CuNiSe2 (space group P3m1) | PBEsol | formation enthalpy: -0.17 eV/atom
lutetium scandium oxide (LuScO3) (space group P2/m, monoclinic) | SevenNet-0 (machine-learned potential) | formation enthalpy: -3.55 eV/atom
strontium silicide (SrSi2) (space group P-3m1, trigonal) | rSCAN (remark: doubtful: it includes the strain energy of another functional's geometry) | formation enthalpy: -0.40 eV/atom [measured: SrSi2 (I41/amd): formation enthalpy = -120.9 kJ/mol (298 K, Knudsen effusion mass spectrometry and weight loss)]
La2CdSiO6 (space group P4/mmm) | PBEsol | formation enthalpy: -2.51 eV/atom
strontium hafnium tin oxide (Sr2HfSnO6) (space group P4/m, tetragonal) | SevenNet-0 (machine-learned potential) | formation enthalpy: -2.85 eV/atom
aluminum gallium oxide (AlGa3O6) (space group Pm, monoclinic) | LAK (remark: doubtful: it includes the strain energy of another functional's geometry) | formation enthalpy: -2.35 eV/atom
Ge4PbSi3 (space group P3m1, trigonal) | r2SCAN+rVV10 (remark: doubtful: it includes the strain energy of another functional's geometry) | formation enthalpy: 0.17 eV/atom
intermetallic ZrMoNi6 (space group Pmm2, orthorhombic) | PBE | formation enthalpy: -0.27 eV/atom